DFT results

According to rigid-ion Morse (force field), BaCaSn$_{2}$O$_{6}$ (P4/mmm) has a Voigt–Reuss–Hill shear modulus of 89.57 GPa, a Hill Young's modulus E$_{H}$ of 225.5 GPa, a C11 of 283.0 GPa, a C12 of 96.56 GPa, a C13 of 89.28 GPa and a C33 of 286.3 GPa.
At the PBEsol level, wurtzite GaN (P63mc) (-2% uniaxial strain along [0001]) shows a ⟨ε$_{⊥}$⟩ of 0.413 %.
According to SevenNet-0+D3(BJ) (machine-learned potential), In$_{2}$GaAlO$_{6}$ (R3) (remark: without LO-TO splitting) has a maximum zone-center phonon frequency (no LO-TO splitting) of 642 cm-1.
According to r2SCAN, ordered Sn$_{0.375}$Si$_{0.125}$Ge$_{0.5}$ (Cm) has an average volume per atom of 26.8 A^3/atom.
At the LDA level, TaNbO$_{5}$ (Pm) (remark: doubtful) shows an electron band mass of 0.69 m₀.
At the PBE level, MnCoNi$_{2}$ (Pmmm) (uniaxial strain ∥ [001]: -1.5%) shows a cell length a of 2.506 Å, a lattice constant b of 3.586 Å, a lattice parameter c of 4.962 Å, a theoretical density of 8.613 g/cm^3, a mean nearest-neighbour (NN) spacing of 2.453 Å and a d$_{min}$(Co–first shell) of 2.481 Å.
At the r2SCAN level, CdZn$_{3}$SeTe$_{3}$ (P3m1) (remark: without LO-TO splitting) shows a maximum zone-center phonon frequency (no LO-TO splitting) of 200 cm-1.
At the PBEsol level, a sheet of HfSeTe shows a density of states N(E) averaged over approximately E$_{F}$ ± 0.2 eV of 0.242 states/eV per atom.
According to PBE, Sm$_{2}$Fe$_{15}$Ga$_{2}$C$_{3}$ (R-3m) has a cell length a of 8.725 Å and a lattice parameter c of 12.58 Å.
According to r2SCAN, Mg$_{3}$Zn$_{2}$CdO$_{6}$ (Pm) (uniaxial strain ∥ [010]: -2.4%) has a cell length a of 5.746 Å, a lattice constant b of 3.196 Å, a lattice parameter c of 8.119 Å, a theoretical density of 4.590 g/cm^3, a mean nearest-neighbour (NN) spacing of 1.980 Å and a d$_{min}$(Mg–first shell) of 1.944 Å.
At the PBE level, ordered Sn$_{0.5}$Ge$_{0.5}$ (P6$_{3}$mc) (remark: doubtful) shows a density of states N(E) averaged over approximately E$_{F}$ ± 0.2 eV of 0.036 states/eV per atom.
At the MACE-MPA-0 (machine-learned potential) level, CoNi$_{3}$B$_{2}$ (C2) (under biaxial strain of -3.6% in the (100) plane, other dimensions fixed) shows a total energy per atom referenced to zero strain of 44.84 meV per atom and a half-trace of the in-plane stress tensor (compression negative) of -24.99 GPa.
At the PBE+D3(BJ) level, 2H-WSe2 (P63/mmc) (-2.4% biaxial strain in the (0001) plane) shows a theoretical lowest direct band-gap energy E$_{dir}$ of 1.676 eV. Experimentally, unstrained WSe2 (P63/mmc) has a smallest direct gap of 1.62 eV (300 K, piezoreflectance).
According to MACE-MPA-0 (machine-learned potential), La$_{4}$Zr$_{3}$O$_{12}$ (R-3) ((0001) biaxial strain, ε = +0.5%) has a total energy per atom referenced to zero strain of 0.676 meV per atom and a half-trace of the in-plane stress tensor (compression negative) of 1.535 GPa.
According to SCC-DFTB (tight binding), hexagonal diamond Si (P63/mmc) (+3.6% biaxial strain in the (0001) plane) has an average volume per atom of 21.5 A^3/atom. In the lab, unstrained Si (Fd-3m) shows a volume of 20.02 Å³/atom (diffraction).
According to r2SCAN, Mn$_{2}$YNbO$_{6}$ (Cc) has a largest local spin magnetic moment μ$_{spin}$ of 4.486 μ_B.
According to PBE, KScCd$_{2}$F$_{8}$ (Cm) has a d$_{min}$(Sc–first shell) of 1.929 Å and a maximum distance from Sc to its first-shell neighbors of 2.082 Å.
According to Stillinger-Weber (force field), ordered HgSe$_{0.2}$Te$_{0.8}$ (Cm) ((001) biaxial strain, ε = -0.5%) has a total energy per atom referenced to zero strain of 0.319 meV per atom and a half-trace of the in-plane stress tensor (compression negative) of -0.308 GPa.
At the PBEsol level, ordered Ge$_{0.25}$Si$_{0.75}$O$_{2}$ (C2/m) ((001) biaxial strain, ε = -0.5%) shows a maximum distance from O to its first-shell neighbors of 1.901 Å and a lattice strain perpendicular to the (001) planes of 0.506 %.
According to PET-OMAD-S+D3(BJ) (machine-learned potential), ordered In$_{0.5}$Ga$_{0.5}$As (P3m1) has an average volume per atom of 24.7 A^3/atom.
According to RPBE, YPbPS (P4/mmm) has an incompressibility of 65 GPa.
At the PBE level, TmCu5Co4Sn4 (I4/mcm) shows a ΔH$_{f}$ of -0.06 eV/atom.
According to LDA, Cu4Zn4AsP3 (P-43m) (+1.5% biaxial strain in the (001) plane) (remark: doubtful) has a total energy per atom referenced to zero strain of 1.643 meV per atom.
According to PBEsol, zinc blende CdTe has an incompressibility of 41 GPa. In experiments on CdTe (F-43m), the bulk modulus is 42 GPa (cubic ZnS type, mean cation polyhedral modulus, equals crystal's by symmetry).
At the PBEsol level, B2 ZrRu (Pm-3m) (P = 2 GPa) (remark: doubtful) shows a ⟨v$_{F}$⟩ of 6.437 10⁵ m/s.
According to PET-MAD-S 1.6 (machine-learned potential), η-Hf$_{3}$N$_{2}$ (R-3m) has an average volume per atom of 13.8 A^3/atom.
At the r2SCAN level, Ca$_{2}$In$_{2}$O$_{5}$ (Pmm2) shows an average volume per atom of 15.5 A^3/atom.
According to PW91, rutile MoO$_{2}$ (P4$_{2}$/mnm) has a total magnetic moment per atom of 0.63 μB/atom.
According to PBEsol, NaN3 (C2/m) (at 3 GPa) has an average volume per atom of 12.6 A^3/atom.
According to SevenNet-0 (machine-learned potential), Ta5CAs4 (R-3m) (at 3 GPa) has an average volume per atom of 15.8 A^3/atom.
At the SevenNet-l3i5 (machine-learned potential) level, ordered InP$_{0.5}$As$_{0.5}$ (Pm) ((001) biaxial strain, ε = +1%) shows a total energy per atom referenced to zero strain of 1.820 meV per atom and a half-trace of the in-plane stress tensor (compression negative) of 1.025 GPa.
At the PBEsol level, Pb3HfTi2O9 (Pm) shows a mean Hf-site bond distance (CN = 6) of 2.070 Å.